Calculated properties

SCAN predicts that demicheleite-(Br) (BiSBr) has a mean atomic volume of 28.3 Å3/atom. In experiments on it, the volume is 26.00 Å³/atom (diffraction).